DFT results

tetragonal CaO4W (uniaxial [001] strain of +1.5%) was studied in HSE06, where its atomic volume equals 13.3 Å^3/atom. As measured, unstrained CaO4W (I41/a) has a volume of 13.03 Å³/atom (diffraction).
Within SCAN+rVV10, Al8Pd3Pt [#221] is found to have an atomic volume of 16.7 Å^3/atom.
CsGaS2 [R-3m] was studied in PBEsol (remark: without LO-TO splitting), where its highest optical phonon frequency at Γ equals 304 1/cm.
Mo5Zr [#65] was studied in PET-OMAD-S (machine-learned potential), where its wavenumber of the lowest-lying optical phonon at the Brillouin zone centre (negative if imaginary) equals 173.9 1/cm.